- Mg2InGa3O8 (R-3m), neutral O vacancy (next to 2 Ga, 1 In and 1 Mg), 28-atom cell: PBEsol calculated widest gap in the density of states around EF 1.409 eV, calculated HOMO-LUMO energy gap ΔEHL 1.409 eV
- zincblende silicon carbide: PBE calculated widest gap in the density of states around EF 1.373 eV, calculated HOMO-LUMO energy gap ΔEHL 1.373 eV [experimental value: band gap = 2.2 eV (β (cubic, diamond-type))]
- NaSbTe2 (R-3m), neutral interstitial Cu, 28 atoms per supercell: PBEsol calculated widest gap in the density of states around EF 0.619 eV, calculated HOMO-LUMO energy gap ΔEHL 0.000 eV [experimental value: undoped NaSbTe2 (alloy, Fm-3m): band gap = 0.47 eV]
- ordered Cs0.5Rb0.5Cl (P4/mmm), at a (001) biaxial strain of +2%: LDA calculated widest gap in the density of states around EF 4.269 eV, calculated HOMO-LUMO energy gap ΔEHL 4.269 eV
- SnPtS2Se2 (P2/m), neutral missing Se atom, 24 atoms per supercell: HSE06@PBE calculated widest gap in the density of states around EF 0.404 eV, calculated HOMO-LUMO energy gap ΔEHL 0.404 eV
- ordered Sc0.5In0.5N (R-3m), neutral In antisite on the Sc site, +1.6% biaxial strain in the (0001) plane (cubic {111}), 28-atom supercell: LDA calculated widest gap in the density of states around EF 1.804 eV, calculated HOMO-LUMO energy gap ΔEHL 1.804 eV
- BaSrMn2O6 (P63/mmc), neutral Mn vacancy, 40-atom cell: PBEsol (remark: not the ground state) calculated widest gap in the density of states around EF 0.392 eV, calculated HOMO-LUMO energy gap ΔEHL 0.000 eV
- Ge3Si3N8 (R-3m): PBEsol calculated widest gap in the density of states around EF 2.439 eV, calculated HOMO-LUMO energy gap ΔEHL 2.439 eV
- ordered AlP0.5As0.5 (R3m), Zn substitutional on Al (next to 1 As and 3 P), +4.5% (0001) biaxial strain ({111} of the parent cubic lattice), 1 out of 14 replaced: BLYP calculated widest gap in the density of states around EF 1.349 eV, calculated HOMO-LUMO energy gap ΔEHL 0.000 eV
- CuPt-ordered Ga0.5Al0.5As, neutral missing Ga atom, 28 atoms per supercell: PBE calculated widest gap in the density of states around EF 0.851 eV, calculated HOMO-LUMO energy gap ΔEHL 0.000 eV
- ordered K0.5Li0.5TaO3 (R3): PBE calculated widest gap in the density of states around EF 2.890 eV, calculated HOMO-LUMO energy gap ΔEHL 2.890 eV
- ordered In0.75Ga0.25Se (P3m1): PBE+D3 calculated widest gap in the density of states around EF 0.312 eV, calculated HOMO-LUMO energy gap ΔEHL 0.312 eV
- PbCl2-type calcium fluoride: PBEsol calculated widest gap in the density of states around EF 7.707 eV, calculated HOMO-LUMO energy gap ΔEHL 7.707 eV [experimental value: CaF2 (Fm-3m): band gap = 12.5 eV]
- ordered Sn0.2Ge0.8Se0.4Te0.6 (Cm): HSEsol calculated widest gap in the density of states around EF 0.556 eV, calculated HOMO-LUMO energy gap ΔEHL 0.556 eV
- ordered Sn0.5Ge0.5O2 (Pmn21), neutral missing O atom (next to 2 Ge and 1 Sn), 24 atoms per supercell: HSE06@PBE calculated widest gap in the density of states around EF 1.665 eV, calculated HOMO-LUMO energy gap ΔEHL 1.665 eV
- Mg2SSe (R3m), neutral O interstitial, 32-atom cell: LDA calculated widest gap in the density of states around EF 2.122 eV, calculated HOMO-LUMO energy gap ΔEHL 2.122 eV
- Ca8SCl15 (Cm), near configuration: HSE06+D3(BJ) calculated widest gap in the density of states around EF 4.046 eV, calculated HOMO-LUMO energy gap ΔEHL 4.046 eV
- NaCl-type calcium sulfide, Bi substitutional on S, dopant: Bi, 25%: BLYP calculated widest gap in the density of states around EF 1.253 eV, calculated HOMO-LUMO energy gap ΔEHL 0.000 eV [experimental value: undoped CaS (NaCl type, Fm-3m): band gap = 4.43 eV (single crystal, 2 K, indirect, X conduction band to Γ valence band)]
- AuCu3OS (R3m), Se substitutional on S, 1 in every 4 substituted: PBE calculated widest gap in the density of states around EF 1.095 eV, calculated HOMO-LUMO energy gap ΔEHL 1.095 eV
- willemite-II Si3N4 (I-43d), neutral H interstitial, 28-atom cell: PBE calculated widest gap in the density of states around EF 4.082 eV, calculated HOMO-LUMO energy gap ΔEHL 0.000 eV [experimental value: undoped Si3N4 (amorphous): band gap = 5.0 eV (approximate value)]
- InAlO3 (R3c), Si substitutional on Al, 1 in every 8 substituted: PBEsol+D3(BJ) calculated widest gap in the density of states around EF 1.991 eV, calculated HOMO-LUMO energy gap ΔEHL 0.000 eV
- rutile germanium dioxide: r2SCAN calculated widest gap in the density of states around EF 2.516 eV, calculated HOMO-LUMO energy gap ΔEHL 2.516 eV [experimental value: band gap = 4.68 eV (rutile, 10 K, optical absorption)]
- Cs2Tl2Cl3F3 (R3m), Si substitutional on Tl (site 1 of 2), 1 in every 6 substituted: HSE06@PBE calculated widest gap in the density of states around EF 1.545 eV, calculated HOMO-LUMO energy gap ΔEHL 1.147 eV, total magnetic moment per cell 1 Bohr magnetons, maximum local spin moment 0.264 Bohr magnetons
- ordered W0.5Mo0.5Se2 (P-6m2), neutral Se antisite on the W site, 24 atoms per supercell: PBE0 calculated widest gap in the density of states around EF 0.392 eV, calculated HOMO-LUMO energy gap ΔEHL 0.000 eV [experimental value: W0.5Mo0.5Se2 (monolayer, P63/mmc): optical gap = 1.65 eV (monolayer, 12 K, photoluminescence)]
- ordered In0.5Al0.5P0.5As0.5 (R3m), biaxially strained by -1.5% in the ordered crystal's own (0001) plane: PBEsol calculated widest gap in the density of states around EF 0.707 eV, calculated HOMO-LUMO energy gap ΔEHL 0.707 eV
- Ba3ZrSn2O9 (P4/mmm), La substituting for Ba (site 1 of 2), 1 in 6: PBE calculated widest gap in the density of states around EF 1.415 eV, calculated HOMO-LUMO energy gap ΔEHL 0.000 eV
- BeZnO2 (P3m1), neutral Zn vacancy, 36-atom cell: LDA (remark: doubtful: the moment doesn't fit the electron count, so bands are partly filled on this k-mesh) calculated widest gap in the density of states around EF 2.366 eV, calculated HOMO-LUMO energy gap ΔEHL 0.000 eV
- GeS2 (germanium disulfide) (I-42d), neutral missing Ge atom, 24 atoms per supercell: HSE06@PBE calculated widest gap in the density of states around EF 2.606 eV, calculated HOMO-LUMO energy gap ΔEHL 2.606 eV [experimental value: undoped GeS2 (amorphous): optical gap = 3.15 eV]
- YAlO3 (Imma), Cd substituting for Y, 1 in 8: PBE calculated widest gap in the density of states around EF 4.310 eV, calculated HOMO-LUMO energy gap ΔEHL 0.000 eV
- GeSi2N4 (Cc), V substituting for Si (site 1 of 2), 1 in 8: mBJ (remark: doubtful) calculated widest gap in the density of states around EF 1.440 eV
- AlGa5Se3S3, neutral Se antisite on the Ga site (next to 1 Al, 2 S and 1 Se) in a sheet, 36 atoms per supercell: PBE calculated widest gap in the density of states around EF 1.522 eV, calculated HOMO-LUMO energy gap ΔEHL 0.098 eV
- W2Mo2S7Te (P3m1): HSE06@PBE calculated widest gap in the density of states around EF 0.794 eV, calculated HOMO-LUMO energy gap ΔEHL 0.794 eV